Within GGA-PBEsol, a neutral Ga antisite on the Se site in a sheet of gallium selenide (36 atoms per supercell) (remark: doubtful) is found to have a total spin moment ms of the cell of 1 μB.
A two-dimensional crystal of CdCl2-type cobalt(II) chloride (2-layer-thick film) was studied in GGA-PBE, where its largest on-site spin moment equals 2.456 μB.
Within GGA-PBEsol, a neutral Ta-on-Si antisite in TaSiC2 (P63mc) (32-atom cell) is found to have an average outward displacement of the defect's nearest neighbors of 0.120 Å and a largest displacement of a host atom of 0.161 Å.
CuPt-ordered In0.5Ga0.5As (11-20) (R3m) (8.3 Å thick film) was studied in HSE06, where its ionisation energy equals 5.3 eV.
A two-dimensional crystal of monoclinic VBiP2Br2 (Pm) (1L) was studied in HSEsol, where its calculated energy band gap equals 0.0 eV.
Co substituting for Ca (4-fold site) in orthorhombic Ca2Si (Pnma) (1 in 16) was studied in GGA-PBEsol (remark: doubtful: the moment doesn't fit the electron count, so bands are partly filled on this k-mesh), where its total spin moment ms of the cell equals 2.852 μB and its largest on-site spin moment equals 1.603 μB.
Within SCAN, tetragonal ordered Cs0.25K0.25Na0.5 (P4/mmm) is found to have an electronic DOS in a window of about ±0.4 eV centered on the Fermi energy of 0.641 states/eV per atom.
Within GGA-PBE, the (11-20) surface of MgZnO2 (R-3m) (4.6 Å film) is found to have a surface formation energy of 1.9 J/m2.
Within GGA-PBE, a neutral As vacancy (next to 1 Al and 3 B) in AlBAs2 (R3m) (28-atom cell) is found to have a calculated largest energy gap near the Fermi level of 0.629 eV and a calculated energy of the lowest unoccupied state relative to the highest occupied state of 0.000 eV.
Within r²SCAN, tetragonal hafnium silicon selenide (100) (P4/nmm) (7.1 Å thick film) is found to have an ionisation energy of 5.0 eV.
Within GGA-PBE, a neutral Na vacancy (6-fold site) in Na2FeO4 (Cmcm) (28-atom cell) is found to have a calculated largest energy gap near the Fermi level of 0.510 eV and a calculated energy of the lowest unoccupied state relative to the highest occupied state of 0.000 eV.
rock-salt indium nitride (110) (6.6 Å thick film) was studied in GGA-PBEsol, where its work function Φ equals 4.6 eV.
In the lab, bulk KF (Fm-3m) shows a band gap of 10.9 eV. Within TPSS, the (001) face of carobbiite (potassium fluoride) (13.5 Å thick film) is found to have a calculated energy band gap of 5.4 eV.
Within GGA-PBEsol, orthorhombic Ta2NbV2C5 (001) (Immm) (7.7 Å thick film) is found to have an electronic DOS in a window of about ±0.2 eV centered on the Fermi energy of 0.520 states/eV per atom.
Within HSE06@PBE, monoclinic Nb3Ga2AlN8 (Pm) is found to have a calculated energy band gap of 2.0 eV.
Experimentally, Cu (Fm-3m) has a = 3.615 Å (fcc) and a density of 8.93 g/cm³ (fcc). Within r²SCAN, Cu (Fm-3m) is found to have a lattice constant a of 3.577 Å, a density of 9.220 g/cm³, an average nearest-neighbor distance of 2.530 Å and an average distance d_avg from Cu to the 12 nearest atoms of 2.530 Å.
triclinic W2TaHfO8 (P-1) was studied in GGA-PBEsol, where its density equals 10.23 g/cm³, its average nearest-neighbor distance equals 1.996 Å, its lattice constant a equals 4.925 Å, its unit-cell edge length b equals 5.701 Å, its cell length c equals 5.703 Å and its average distance d_avg from W to the 6 nearest atoms equals 2.015 Å.
A sheet of Zr4S4TeSe3 was studied in HSE06, where its calculated energy band gap equals 1.0 eV.
The (10-10) surface of HfN (P63/mmc) (5.4 Å film) was studied in GGA-PBEsol, where its surface formation energy equals 2.3 J/m2.
A two-dimensional crystal of monoclinic SnTiSe4 (P2/m) (2-layer-thick film) was studied in LDA, where its cleaving energy equals 0.3 J/m2.
Within GGA-PBE, a slab cut parallel to the (0001) plane of silver (roughly 12 angstroms thick) is found to have a work function Φ of 4.5 eV.
Within PET-MAD-S 1.6+D3(BJ) (machine-learned potential), a two-dimensional crystal of 2H-tin disulfide (P-3m1) (3-layer-thick film) is found to have a cleaving energy of 0.3 J/m2.
A neutral Si monovacancy (site 1 of 2) in tetragonal ordered Ge0.5Si2.5N4 (I-4) (28-atom supercell, elemental reference states) was studied in PET-OMat-S (machine-learned potential), where its energy of formation equals 10.1 eV.
Within r²SCAN, orthorhombic GaSc2N3 (010) (Immm) (8.9 Å thick film) is found to have an ionisation energy of 4.2 eV.
A F substitutional on O (site 1 of 3) in monoclinic ordered Ge0.25Si0.75O2 (C2/m) (site fraction 1/24) was studied in GGA-PBEsol (remark: doubtful), where its ΔE_sub equals 2.7 eV.
Experiment gives SnS (Pnma) a band gap of 1.07 eV (orthorhombic, ceramic). Within HSE06@PBE, orthorhombic tin monosulfide (Pnma) is found to have a calculated energy band gap of 1.1 eV.
A two-dimensional crystal of orthorhombic ordered W0.5Mo0.5Se2 (Pmmn) (2-layer-thick film) was studied in r2SCAN+D3(BJ)-ATM, where its cleaving energy equals 0.3 J/m2.
As measured, the (001) surface of NaCl (Fm-3m) has a surface energy of 0.3 J/m² ((001) face, extrapolated to 0 K, cleavage or contact angle). Within PET-MAD-S 1.6 (machine-learned potential), B1 sodium chloride (001) (5.6 Å thick film) is found to have a surface formation energy of 0.2 J/m2.
Within r2SCAN0, a Te substitutional on As (site 4 of 4) in monoclinic Al3In2As4Sb (Cm) (site fraction 1/12) (remark: doubtful: the step to a band edge, which was taken from another method's bands, may not hold here) is found to have a calculated energy of the lowest unoccupied state relative to the highest occupied state of 0.000 eV.
Within PBE+D3(BJ), a sheet of SnGeS2Se2 (Pm) (1 layer) (remark: doubtful) is found to have a conduction band minimum below the vacuum level of 5.7 eV.
C49 titanium disilicide (001) (Cmcm) (5.3 Å thick film) was studied in GGA-PBEsol, where its average nearest-neighbor distance equals 2.477 Å, its slab thickness between the outermost nuclei equals 3.749 Å and its shortest interatomic contact equals 2.373 Å.
Ag12Sn3Sb (Pmm2) was studied in r2SCAN+D3(BJ), where its electronic DOS in a window of about ±0.4 eV centered on the Fermi energy equals 0.252 states/eV per atom.